According to DFT-r2SCAN, NaBF4 (space group P-43m) has a r2SCAN-calculated ε_inf of 1.73.

At the DFT-r2SCAN level, BaSrSbO3N (space group Imm2) shows an atomic volume of 15.4 Å^3/atom.

According to r2SCAN+U, LiCuCr2O4 (space group P-3m1) has a largest local moment of 2.41 μB, a saturation magnetic polarisation J_s of 0.00 T and an energy of the lowest non-ferromagnetic order relative to the ferromagnetic state of -25 meV per magnetic atom.

According to r2SCAN+U, FeVCl2F4 (space group P42nm) has a largest local moment of 3.99 μB, a saturation magnetic polarisation J_s of 0.29 T and an energy of the lowest non-ferromagnetic order relative to the ferromagnetic state of -34 meV per magnetic atom.

At the DFT-r2SCAN level, Na2Tl5 (space group P4/mbm) shows a ρ_calc of 8.84 g/cm³, an E_compound − E_competing phases of 63 meV/atom, a cohesion energy of 1.84 eV per atom and an electronic density of states at the Fermi level N(E_F) of 0.54 per eV per atom.

At the r2SCAN+rVV10 level, Li3Cu8Se8 (space group P4/mmm) shows a ρ_calc of 5.32 g/cm³, an E_compound − E_competing phases of 98 meV/atom, a cohesion energy of 3.51 eV per atom and an electronic density of states at the Fermi level N(E_F) of 0.50 per eV per atom.

According to an optimally tuned hybrid (PBE-based), LiBeBO3 (space group P1) has an offset of the lowest direct gap above the band gap, calculated with the optimally tuned hybrid of 0.18 eV, an optimally tuned short-range exact-exchange fraction of 35.8 % and a spatial spread of the Wannier orbital on which the hybrid functional is tuned of 0.89 Å².

At the r2SCAN+rVV10 level, Ag3Au5S4 (space group P1) shows a formation energy of -0.07 eV per atom.

At the r2SCAN+rVV10 level, Fe2CoIr (space group Fm-3m) shows a net magnetic moment μ of 2.31 μB per atom.

According to DFT-r2SCAN, Hf6Rh16Si7 (space group Fm-3m) has a formation energy of -1.00 eV per atom.

According to DFT-r2SCAN, LuTiSbO6 (space group P312) has an atomic volume of 12.1 Å^3/atom.

At the r2SCAN+rVV10 level, (C2H8N)2(Br2)Br2 (space group P-1) shows a net magnetic moment μ of 0.00 μB per atom.

At the DFT-r2SCAN level, LiBaAuC4 (space group C2) shows a formation energy of 0.16 eV per atom.

At the DFT-HSE06 level, pyrochlore AgSbO3 shows a computed band gap E_g of 2.16 eV. As measured, it has a band gap of 2.3 eV (powder, spectroscopic ellipsometry).

At the r2SCAN+U level, α-MnSO4 shows a largest local moment of 4.24 μB, a saturation magnetic polarisation J_s of 0.00 T and an energy of the lowest non-ferromagnetic order relative to the ferromagnetic state of -5 meV per magnetic atom. Measurements on MnSO4 (Cmcm) find an ordered moment of 4.8 μB (orthorhombic, for Mn, 4.2 K).

At the r2SCAN+U+rVV10 level, Na7V2O2Cl9 (space group Immm) shows a ρ_calc of 2.61 g/cm³ and an E_compound − E_competing phases of 57 meV/atom.